DFT results

r2SCAN gives BaTi5GaN2 (P4/mmm) a volume of 18 Å³ per atom. r2SCAN predicts that Ca₂TaTe₄ (Immm, #71) has a volume of 31 Å³ per atom. r2SCAN+rVV10 predicts that HoMnPS (P6₃mc, #186) has a volume of 22 Å³ per atom. As measured, Mn2O3 (Ia-3) has a volume of 10.48 Å³/atom (diffraction). r2SCAN+U predicts that Mn₂O₃ (Pa3̄, #205) has a volume of 11 Å³ per atom. r2SCAN+rVV10 gives InSbTe2 (R-3m) a volume of 31 Å³ per atom. r2SCAN predicts that BaLa₅Ir₃ (Pnma, #62) has a volume of 35 Å³ per atom. r2SCAN+rVV10 gives CO (P2₁3, #198) a volume of 20 Å³ per atom. r2SCAN gives BaTiHO2 (P63/mmc) (no spin) a volume of 13 Å³ per atom.